DFT results

## intermediate in the aqueous cleavage of the Si-Cl bond of Si(OSiH3)(OH)2-Cl (a cluster model of SiO2 with leftover Cl) by HF2⁻, 3 further explicit waters, etchant at 1 mol/L, associative path; at this point: adduct
B3LYP-D4/C-PCM results
Si(central)–Cl(leaving) bond length: 2.378 Å
silicon–fluorine distance in the new bond: 1.725 Å
∠(new bond, bond to LG): 179 °

## hexagonal NbSi2
RPBE//rev-vdW-DF2 results
formation energy from the elements: -0.53 eV/atom
expt.: formation enthalpy -0.5566 eV/atom (powder, 298 K, direct synthesis calorimetry)

## the gas-phase dissociative ionization e⁻ + TiCpCl2 → TiCpCl⁺ + Cl + 2 e⁻
r2SCAN-D4//ωB97X-D3(BJ) results
remark: not checked against measurements
0 K thermochemical threshold energy: 11.32 eV

## anatase TiO2/ZrO2 (001) superlattice, 1 and 1 cation planes in turn, stress-free, space group C2
DD-PBE0 on r2SCAN+rVV10 geometries results
remark: not checked against measurements
calculated band gap: 4.30 eV

## AlAs, substitutional W impurity at the Al site, charge +1, 2 unpaired electrons, no free-carrier scattering
PBEsol (partly with r2SCAN force constants) + T-matrix and Boltzmann transport results
remark: the same calculation in r2SCAN missed its lab check on dopants that give free carriers; the defect's scattering is probably a little low; leaves out scattering by the defect's spin or reorientation
defect density required to reduce the lattice thermal conductivity by 10% at room temperature: 2.1e+18 per cm³
defect density required to reduce the lattice thermal conductivity by 50% at room temperature: 3.9e+19 per cm³

## W(NtBu)2(NMe2)2 adsorbed on bare bixbyite In2O3(111), coverage 0.56 per nm², intact
r2SCAN+rVV10 results
net charge of the adsorbed species by Bader partitioning: 0.16 e
vacuum level shift upon adsorption: -0.89 eV

## zinc-blende InP [F-43m], H on P's site, charge +2, H relaxed off the site
DFT (PBEsol) results
on-site IFC of H (softest axis): 1.1 eV/Å²
on-site force constant of H along the intermediate principal axis: 1.5 eV/Å²
largest eigenvalue of the on-site force-constant matrix of H: 2.5 eV/Å²

## NaTl-type LiCd [Fd-3m], r2SCAN structure
HSE06 hybrid DFT results
average carrier speed at the Fermi level: 12.4 ×10⁵ m/s

## CsCl-type IrAl(110) under a thin melt-quenched SiO2 layer, layer of 38 atoms per nm², mean of 2 samples, 101 Å² surface cell
LAK + Boltzmann transport results
remark: the same calculation in r2SCAN missed its lab check on pure metals; a learned potential made the layer; a wider cell would probably scatter more
surface diffuseness 1 − p (0 = fully specular): 0.452
surface-scattering contribution to the resistivity–thickness product per surface, thick-film limit, averaged over current directions: 22.06 μΩ cm nm
surface-scattering contribution to the resistivity–thickness product per surface, thick-film limit, current along [001]: 15.91 μΩ cm nm
surface-scattering contribution to the resistivity–thickness product per surface, thick-film limit, current along [1-10]: 28.40 μΩ cm nm

## (110)-oriented W with a (2×1) superstructure of O in threefold hollows (one O per two surface W atoms), reaction HfCl4 → HfCl3* + Cl*, 1.13 nm² cell, gas at 10 Pa
transition-state theory on rev-vdW-DF2//r2SCAN+rVV10 results
remark: this method missed its lab check on sticking probabilities; no saddle was found; the product can fall back, so it assumes a further step that takes 1 s
log₁₀ of the net reaction rate per surface site (s⁻¹) at 150 °C, side reactions ignored: 4.2
log₁₀ of the net reaction rate per surface site (s⁻¹) at 250 °C, side reactions ignored: 3.7
log₁₀ of the net reaction rate per surface site (s⁻¹) at 350 °C, side reactions ignored: 1.2
log₁₀ of the net reaction rate per surface site (s⁻¹) at 450 °C, side reactions ignored: -0.8

## BH2 on acac-precovered Rh(111) (1.3 acac/nm²), 1.57 nm² cell, acac: acetylacetonate
r2SCAN+rVV10//rev-vdW-DF2 results
remark: the same calculation in rev-vdW-DF2 missed its lab check on clean surfaces; a bond is so stretched that an adsorbate may be little more than its pieces; the slab's lower magnetic state isn't used
formation energy referenced to gas-phase BH3 and H2: -2.53 eV

## Al2O3, recoiling Al atom, corundum structure, bonded to 6 O, 190-atom cell at 0 K, kicked about 3° off the line of one of its bonds, away from that neighbour, 14° from pointing at a bonded neighbour, 61° from the c axis, on a line that passes 0.5 Å from the O atom 1.9 Å ahead, one trajectory after a recoil of 29.7 eV
HSE06 on r2SCAN geometries results
remark: not checked against measurements
highest potential energy of any trajectory frame, referenced to the ideal crystal: 24.02 eV

## gas-phase dissociative ionization e⁻ + Rh(allyl)(CO) → Rh(allyl)⁺ + CO + 2 e⁻
ωB97M-V//ωB97X-D3(BJ) results
remark: not checked against measurements
0 K thermochemical threshold energy: 8.64 eV

## ZrO2:Ba (6.25 cat%) in the monoclinic P21/c phase with compensating V_O on 3.12% of sites, clamped to the polar phase's (111) plane at +2% biaxial strain, in its own lowest orientation, one quasi-random Zr30Ba2O62 cell
r2SCAN+rVV10 results
volume/cation: 34.62 Å³
in-plane film stress, averaged over the two in-plane directions (tensile > 0): -1.4 GPa

## amorphous oxide with a metal composition of In:Ga:Zn = 4:2:3, O atom (bonded to 3 In; to 4 In without the defect; 2.94 Å from the defect) at an O vacancy holding two H (charge +2; as one H on metal and a hydroxyl; the missing O was bonded to 3 In; nearest metals In at 2.1 Å, In at 2.5 Å, Zn at 2.8 Å, In at 2.9 Å and Zn at 3.4 Å)
LAK on r2SCAN geometries results
remark: such values missed their lab check; a learned potential made the glass; the sign means little, as η is near 1
¹⁷O quadrupolar coupling constant C_Q: -2.43 MHz

## the reaction SiCl2SiCl3* → SiCl3* + SiCl2* on Sc/Si-terminated ScSi(010) (axes c < a < b)
harmonic transition-state theory on RPBE//rev-vdW-DF2 results
remark: a bond is so stretched that an adsorbate may be little more than its pieces; only an estimate, as no saddle converged; further bonds break past the saddle
log10 k_fwd (s⁻¹) at 200 °C: 13.0
log10 k_fwd (s⁻¹) at 300 °C: 13.1
log10 k_fwd (s⁻¹) at 400 °C: 13.1